Simulation summary

GaAs in R-3m was studied in PET-MAD-S 1.6 (machine-learned potential), where its average volume per atom equals 23 Å³/atom. Experiment gives GaAs (F-43m) a volume of 22.59 Å³/atom (diffraction).

Within MACE-MPA-0 (machine-learned potential), Fe3CoPdNi in Amm2 (-1.5% uniaxial strain along [001]) is found to have an average volume per atom of 12 Å³/atom.

Within PBE, CdHgAsCl in R3m is found to have an average volume per atom of 32 Å³/atom.

Zr2N2O in C2/m was studied in SevenNet-l3i5 (machine-learned potential), where its average volume per atom equals 13 Å³/atom.

orthorhombic Sn2Li3Ag3 in Pmm2 was studied in PET-OMAD-S (machine-learned potential), where its average volume per atom equals 17 Å³/atom.

tetragonal Hf2PbBaO6 in P4/mmm (-2.4% biaxial strain parallel to (001)) was studied in r2SCAN+SOC, where its average volume per atom equals 14 Å³/atom.

Within PBE, orthorhombic Ru2LaNaO6 in Amm2 (+2% biaxial strain parallel to (001)) is found to have an average volume per atom of 12 Å³/atom.

rhombohedral Al3Co in R-3m was studied in PBE, where its average volume per atom equals 14 Å³/atom.

CsBi2 in Fd-3m was studied in PET-OMAD-S (machine-learned potential), where its average volume per atom equals 37 Å³/atom.

Within PET-OMat-S (machine-learned potential), orthorhombic PbAs2S4 in Pnma (at a pressure of 4 GPa) is found to have an average volume per atom of 21 Å³/atom. Measurements on PbAs2S4 (Pnma) at ambient pressure find a volume of 23.16 Å³/atom (diffraction).

rhombohedral Al2S3 in R-3 was studied in r2SCAN, where its average volume per atom equals 18 Å³/atom.

monoclinic Ga9Pb in C2 was studied in PBEsol, where its average volume per atom equals 19 Å³/atom.

Within PBEsol, trigonal NbMo2N3 in P-3m1 is found to have an average volume per atom of 10 Å³/atom.

hexagonal HfN in P6_3/mmc was studied in PBE, where its average volume per atom equals 12 Å³/atom. Experimentally, HfN (Fm-3m) has a volume of 11.53 Å³/atom (diffraction).

orthorhombic MnKF5 in Cmce was studied in PBE+U, where its average volume per atom equals 17 Å³/atom.

Within PBEsol, rhombohedral TaNbLi2Se6 in R-3 is found to have an average volume per atom of 21 Å³/atom.

trigonal MgCdTe2 in P3m1 was studied in PET-OMat-S (machine-learned potential), where its average volume per atom equals 35 Å³/atom.

cubic SrInH3 in Pm-3m was studied in PBEsol, where its average volume per atom equals 15 Å³/atom.

Within PET-OMat-S+D3(BJ) (machine-learned potential), trigonal Al5YN6 in P3m1 is found to have an average volume per atom of 11 Å³/atom.

Within PBEsol, trigonal GaIn5N6 in P3m1 (-3% strain applied along the [11-20] axis) is found to have an average volume per atom of 15 Å³/atom.

Within PBE, corundum-type In2O3 in R-3c (+2.4% biaxial strain in the (0001) plane) is found to have an average volume per atom of 14 Å³/atom. In the lab, unstrained In2O3 (R-3c) shows a volume of 12.61 Å³/atom (diffraction).

cubic Zn3Mn in Pm-3m was studied in PBEsol (remark: not the ground state), where its average volume per atom equals 13 Å³/atom. In the lab, Zn3Mn (Pm-3m) shows a volume of 14.38 Å³/atom (diffraction).

β-AgI in P6_3mc was studied in PBE+SOC, where its average volume per atom equals 37 Å³/atom. In experiments on it, the volume is 34.03 Å³/atom (diffraction).

Within PBE+U, cubic Co2CdO4 in Fd-3m is found to have an average volume per atom of 11 Å³/atom.